Computed values

Crystal & Symmetry & System & Method & Remark & Result & observed \\
\hline
trigonal Co$_2$AlSi$_2$ & P$\bar{3}$m1 & - & PBE & - & density of states within about 0.2 eV of the Fermi level 0.304 states/eV per atom & - \\
monoclinic InSe & - & - & PET-MAD-S 1.6+D3(BJ) (machine-learned potential) & - & bulk modulus 29 GPa & bulk modulus 44 GPa (equation-of-state fit) \\
orthorhombic ordered Ta$_{0.75}$Nb$_{0.25}$C & Pmmm & uniaxial ε_[001] = +1.5%, ε$_⊥$ = 0 & PBE & doubtful: the k-mesh, or the interpolation on it, may be too coarse & density of states within about 0.2 eV of the Fermi level 0.322 states/eV per atom & - \\
hexagonal Bi$_2$ScAlO$_6$ & P$\bar{6}$m2 & - & RPBE & - & electron effective mass 0.31 m_e & - \\
rhombohedral Ag$_4$AsH & R$\bar{3}$m & - & PET-MAD-S 1.6 (machine-learned potential) & without LO-TO splitting & highest zone-center phonon 1574 cm-1 & - \\
orthorhombic ordered Ta$_{0.5}$Nb$_{0.5}$N & Imm2 & - & rev-vdW-DF2 & - & volume 10.9 Å³/atom & - \\
YInTe$_2$Cl$_2$ & - & two-dimensional structure, biaxial in-plane strain ε = +1.2% & PBE & - & hole mass (harmonic mean over directions) 0.739 m_e; energy relative to the unstrained cell 1.281 meV/atom; mean in-plane stress, positive in tension 0.347 N/m & - \\
rhombohedral BaTiO$_3$ & - & (0001) biaxial strain, ε = +2% & PBE & - & theoretical smallest direct gap 3.192 eV & unstrained BaTiO3 (P4mm): smallest direct gap 3.05 eV (298 K, optical absorption) \\